| compound | symmetry | theory | volume [Å³/atom] | experiment |
|---|---|---|---|---|
| Y3InN4 | R-3m | PET-OMAD-S (machine-learned potential) | 13.8 | - |
| monoclinic tantalum tetrachloride | C2/m | PBE+D3(BJ) | 24.2 | volume = 24.57 Å³/atom (diffraction) |
| tetragonal Ga3PdLa | I-4m2 | MACE-MPA-0 (machine-learned potential) | 20.1 | - |
| InGaAs2 | Cm | r2SCAN | 25.6 | - |
| NbN | P-62m | MACE-MPA-0 (machine-learned potential) | 11.6 | NbN (Fm-3m): volume = 10.50 Å³/atom (diffraction) |
| tetragonal palladium tetrafluoride | I4_1md | PET-OMAD-S (machine-learned potential) | 12.8 | PdF4 (Fdd2): volume = 12.57 Å³/atom (diffraction) |
| HfTi3O8 | C222 | SevenNet-0 (machine-learned potential) | 12.4 | - |
| orthorhombic AlCuNi2 | Pmm2 | PET-OMat-S (machine-learned potential) | 11.7 | - |
| tetragonal ordered Mg0.4Cd0.2Hg0.4S | I-4m2 | PBE+D3 | 24.6 | - |
| Ta3Nb3CN5 | Pm | r2SCAN | 11.6 | - |
| Zn2TeSe | P-4m2 | PBE+U | 26.7 | - |
| Zr5ScVTe2 | Amm2 | LDA | 20.5 | - |